DFT results

Crystal	Symmetry	System	Theory	Remark	Result	expt.
Rb2Sn2O3	R-3m	-	r2SCAN	-	shear modulus μ 23 GPa; Young modulus 54 GPa	-
orthorhombic NiRb2Sb2	Cmcm	-	r2SCAN	-	mean atomic volume 34.4 Å3/atom	-
MnO	Cmc21	-	HSE06	-	enthalpy of formation -1.92 eV/atom	MnO (manganosite, Fm-3m): formation enthalpy = -385.22 kJ/mol (298 K, calorimetry)
hexagonal Ge3TiY	P63/mmc	-	optB86b-vdW	-	enthalpy of formation -0.64 eV/atom	-
cubic CoSbV6	Pm-3	-	r2SCAN	the magnetic order is undecided	net magnetic moment μ 0.00 μB per atom	-
SrRe2N4	Cmm2	-	r2SCAN	-	mean atomic volume 12.7 Å3/atom	-
Li2ZnSi4	I-4	-	r2SCAN	-	calculated density 2.78 g/cm3; decomposition energy ΔEd (compound minus competing phases) 75 meV per atom; E_coh 3.44 eV/atom	-
tetragonal CoK2O4Zr	I-4	-	r2SCAN+U	-	mean atomic volume 16.9 Å3/atom	-
monoclinic LuNaO4Pd	P21/m	-	the learned potential PET-MAD, at its own relaxed structure and not DFT's	-	MLIP-optimized volume 13.82 Å3/atom; formation energy after relaxation with a machine-learned potential only -1.941 eV/atom; energy relative to competing phases after MLIP-only relaxation 87 meV per atom	-
CrWCl6	R-3	-	r2SCAN+U	-	mean atomic volume 21.8 Å3/atom	-
rhombohedral Br8Ge2Sn3	R-3m	-	r2SCAN+rVV10	-	calculated density 4.45 g/cm3; decomposition energy ΔEd (compound minus competing phases) 52 meV per atom; E_coh 2.99 eV/atom	-
tetragonal EuH6Mg2	P4/mmm	-	r2SCAN+U, with Eu²⁺ and U = 5 eV	-	bottom of the unoccupied 4f states (r2SCAN+U) 10.8 eV; top of the occupied 4f states (r2SCAN+U) 0.6 eV	-
monoclinic MnO6V2	C2	-	r2SCAN+U	-	calculated density 2.00 g/cm3; decomposition energy ΔEd (compound minus competing phases) 80 meV per atom	-
rhombohedral As3Nd2Sb2Zn4	R-3m	-	r2SCAN	-	enthalpy of formation -0.71 eV/atom	-
cubic CrMn3O6	Ia-3	-	HSE06	-	calculated smallest direct gap 2.88 eV; calculated density 5.06 g/cm3	-
hexagonal CuSnTi	P63/mmc	-	r2SCAN	-	shear modulus μ 65 GPa; Young modulus 165 GPa	-
tetragonal spinel CoO4V2	-	-	r2SCAN+U+rVV10	-	calculated density 5.03 g/cm3; decomposition energy ΔEd (compound minus competing phases) -45 meV per atom	CoO4V2 (spinel, Fd-3m): density = 5.02 g/cm³ (X-ray density)
tetragonal FeNNi	P4/mmm	-	r2SCAN	-	shear modulus μ 93 GPa; Young modulus 241 GPa	-
rhombohedral BrCaCuO	R-3m	-	r2SCAN	-	mean atomic volume 21.2 Å3/atom	-
trigonal SeSn	P3m1	-	r2SCAN+rVV10	-	mean atomic volume 30.5 Å3/atom	SeSn (Fm-3m): volume = 27.27 Å³/atom (diffraction)
rhombohedral O5ReTl3	R-3	-	r2SCAN	-	net magnetic moment μ 0.00 μB per atom	-
cubic Fe2NiRh	Pm-3m	-	r2SCAN	-	enthalpy of formation -0.08 eV/atom	-
tetragonal Cl4I2K2Re	I4/mmm	-	r2SCAN+rVV10	-	highest magnetic moment on any atom 1.81 μB; saturation magnetization 0.00 T; lowest energy among non-FM spin configurations, referenced to FM -21.2 meV per magnetic atom	-
rhombohedral CoLa2O6Pt	R-3	-	r2SCAN	-	enthalpy of formation -2.37 eV/atom	-
monoclinic Ag3F6Ni	P21/c	-	r2SCAN+U	-	calculated density 6.16 g/cm3; decomposition energy ΔEd (compound minus competing phases) 15 meV per atom	-
tetragonal O4RhSb	P-421m	-	r2SCAN	-	calculated density 7.15 g/cm3; decomposition energy ΔEd (compound minus competing phases) 6 meV per atom; E_coh 4.52 eV/atom	-
monoclinic HgSc2Se4	P2/m	-	r2SCAN+rVV10	-	net magnetic moment μ 0.00 μB per atom	-
monoclinic Sr3Ga2O5(OH)2·2H2O	C2	NSP calculation	r2SCAN+rVV10	-	enthalpy of formation -1.99 eV/atom	-
monoclinic Cl2Cu	C2/c	-	r2SCAN	-	enthalpy of formation -0.72 eV/atom	Cl2Cu (crII): formation enthalpy = -218 kJ/mol (298.15 K)
Ba2BeF6	I4/mmm	-	r2SCAN0	-	enthalpy of formation -3.98 eV/atom	-
tetragonal As2SiTh3	P4/nmm	-	r2SCAN	-	degree of current spin polarization (negative when minority-spin dominated) 0.0 %	-
monoclinic Fe5Na3O9	C2/c	-	r2SCAN+U	-	enthalpy of formation -1.76 eV/atom	-